tetragonal La₂Rh₄NiPtB₂ (I4/mmm) was studied in PBEsol (remark: without LO-TO splitting), where its highest-frequency Γ mode without LO–TO splitting equals 627 cm⁻¹.

Within LDA, orthorhombic N (nitrogen) (C222₁) (P = 3 GPa) (remark: without LO-TO splitting) is found to have a highest-frequency Γ mode without LO–TO splitting of 2325 cm⁻¹. When N2 (Pa-3) at ambient pressure is measured, the highest zone-centre phonon is 2328 cm⁻¹ (Raman).

BaZrS3 (C2/m) was studied in PBEsol (remark: without LO-TO splitting), where its highest-frequency Γ mode without LO–TO splitting equals 360 cm⁻¹.

orthorhombic La₂Zn₂Sn (Immm) was studied in HSE06 (remark: without LO-TO splitting), where its highest-frequency Γ mode without LO–TO splitting equals 187 cm⁻¹.

rhombohedral InAl₄NAs₄ (R3m) (keeping the InGa₄NAs₄ lattice) was studied in PET-MAD-S 1.6 (machine-learned potential) (remark: without LO-TO splitting), where its highest-frequency Γ mode without LO–TO splitting equals 699 cm⁻¹.

Hg2Be3S2Te3 (Imm2) was studied in PBEsol (remark: without LO-TO splitting), where its highest-frequency Γ mode without LO–TO splitting equals 516 cm⁻¹.

trigonal Ge₂In₂S₅ (P-3m1) was studied in LDA (remark: without LO-TO splitting), where its highest-frequency Γ mode without LO–TO splitting equals 315 cm⁻¹.

Within r2SCAN, tetragonal ZnSn₄SeTe₄ (I4mm) (remark: without LO-TO splitting) is found to have a highest-frequency Γ mode without LO–TO splitting of 151 cm⁻¹.